- TiSi8N12 in Pm, No. 6: r²SCAN volume 11 Å³/atom
- V5B12 in R-3m, No. 166: r²SCAN volume 8 Å³/atom
- Ba3Ge(PF6)8 in C2, No. 5: HSE06+D3 volume 15 Å³/atom
- Ta3BeB5 in P-62m: r²SCAN volume 9 Å³/atom
- BaGeAs2O6 in Pa-3, No. 205: r²SCAN volume 14 Å³/atom
- AcSb in Fm-3m, No. 225: r2SCAN+rVV10 volume 39 Å³/atom
- VO in Pmmn, No. 59: HSE06 volume 10 Å³/atom; vs experiment: VO (Fm-3m): volume 8.57 Å³/atom (diffraction)
- Pt2GaGe in P21, No. 4: r²SCAN volume 16 Å³/atom
- Y3NiSb3 in P4/nmm, No. 129: r²SCAN volume 26 Å³/atom
- Cs4Ta7Se14 in P-6, No. 174: r²SCAN volume 27 Å³/atom
- MgTe2 in Pnnm, No. 58: HSEsol volume 29 Å³/atom; vs experiment: MgTe2 (Pa-3): volume 28.89 Å³/atom (diffraction)
- CoSe2 in Pbcn, No. 60: r²SCAN volume 17 Å³/atom; vs experiment: CoSe2 (Pa-3): volume 16.76 Å³/atom (diffraction)